Simulation summary

When Cd2Zr3O8 (C2/m) ([001] axis strained uniaxially by -1.6%) is calculated with r2SCAN, the computed smallest direct gap is 4.007 eV.

When Ca8LiPd3 (P422) is calculated with PBEsol, the formation energy is -0.36 eV/atom.

We ran r2SCAN on Ga3AlAs2Sb2 (P3m1) (under biaxial strain of -3% in the (11-20) plane) (remark: without LO-TO splitting) and found that its highest zone-center phonon frequency is 374 cm-1.

We ran r2SCAN on W2TiSi2C5 (P3m1) (remark: without LO-TO splitting) and found that its highest zone-center phonon frequency is 805 cm-1.

We ran r2SCAN on SnIrF6 (R-3) (remark: without LO-TO splitting) and found that its highest zone-center phonon frequency is 493 cm-1.

We ran r2SCAN+D3(BJ) on InGaSe2 (P3m1) (shear strain of +4.5% between the [11-20] and [0001] directions) and found that its energy relative to the unstrained cell is 1.430 meV/atom and its shear stress is 0.349 GPa.

We ran PBEsol on rutile SnO2 (+1.6% uniaxial deformation along [110], cell otherwise fixed) and found that its computed smallest direct gap is 0.777 eV. In experiments on unstrained SnO2 (P42/mnm), the band gap is 3.5 eV (approximate).

When 1T-HfSe2 (P-3m1) (+2% uniaxial strain along [0001]) is calculated with r2SCAN+D3(BJ), the energy relative to the unstrained cell is 0.899 meV/atom and the uniaxial stress, positive in tension is 0.617 GPa.

When NaBaAs (P4/nmm) is calculated with r2SCAN, the hole mass (harmonic mean over directions) is 0.376 m_e.

We ran r2SCAN+rVV10 on V3S2 (I4/mmm) and found that its lowest optical phonon at the zone centre (negative if imaginary) is 80.71 cm⁻¹.

When Ca4TeSe3 (R-3m) is calculated with PBEsol (remark: without LO-TO splitting), the highest zone-center phonon frequency is 249 cm-1.

We ran HSE06 on PtNiSi (P4/nmm) and found that its computed band gap is 0.00 eV. As measured, PtNiSi (P-62m) has a band gap of 0 eV (metallic, no gap).

When PbBrI (R-3m) (at 1 GPa) is calculated with HISS, the computed smallest direct gap is 3.011 eV.

We ran PBEsol on CsRbCa2As2 (P4mm) and found that its elastic Debye temperature is 179.2 K.

We ran PET-OMat-S (machine-learned potential) on BaSr3Ag4In4 (Pm) and found that its shear modulus (Hill average) is 12.31 GPa, its Young's modulus (Hill average) is 33.12 GPa, its Poisson's ratio (Hill average) is 0.345, its longitudinal speed of sound in a polycrystal is 2.918 km/s, its transverse speed of sound in a polycrystal is 1.419 km/s and its elastic Debye temperature is 154.1 K.

We ran PBEsol+D3(BJ) on Cs2RbTlCl4 (I4/mmm) (+2% uniaxial strain along [001], other dimensions held) (remark: without LO-TO splitting) and found that its highest zone-center phonon frequency is 151 cm-1.

We ran r2SCAN on Mo2WRu3Ni6 (C2/m) (under biaxial strain of -2.4% in the (001) plane) and found that its volume is 12.1 Å³/atom.

When KAgCu2Br4 (I222) is calculated with HSEsol, the computed band gap is 2.97 eV.

When Mg2HgZnS4 (P3m1) is calculated with MACE-MPA-0 (machine-learned potential), the lowest optical phonon at the zone centre (negative if imaginary) is 32.22 cm⁻¹.

When SrPd2Al (P63/mmc) is calculated with AM05, the formation energy is -0.68 eV/atom.

When AgAsN2 (I-42d) is calculated with optB88-vdW, the formation energy is 0.55 eV/atom.

We ran r2SCAN+D3(BJ)-ATM on AsP7S12 (P1) and found that its volume is 23.0 Å³/atom.

When SrGaB2S3O3 (P1) is calculated with r2SCAN, the volume is 15.4 Å³/atom.

When Pt3AuAl8 (Pm-3m) is calculated with PBEsol (remark: without LO-TO splitting), the highest zone-center phonon frequency is 330 cm-1.